Experiment gives KF (Fm-3m) a formation enthalpy of -569.5 kJ/mol (298 K). With rVV10, we obtain for KF (space group Fm-3m) a formation energy of -2.88 eV per atom.

In the lab, AgBr (Fm-3m) shows a zone-centre TO phonon of 79.6 cm⁻¹ (table mostly at 300 K). With LAK, we obtain for rock-salt AgBr (space group Fm-3m) a TO phonon at Γ of 74.4 cm⁻¹.

Measurements on MnPtSn (F-43m) find a = 6.25 Å (cubic half-Heusler, 300 K, powder XRD). Calculations on C1b MnPtSn with GGA-PBE yield a lattice constant a of 6.217 Å.

Calculations on ilmenite iron titanium trioxide (space group R-3) (on the r2SCAN+U structure) with HSE yield a calculated least direct gap of 2.57 eV.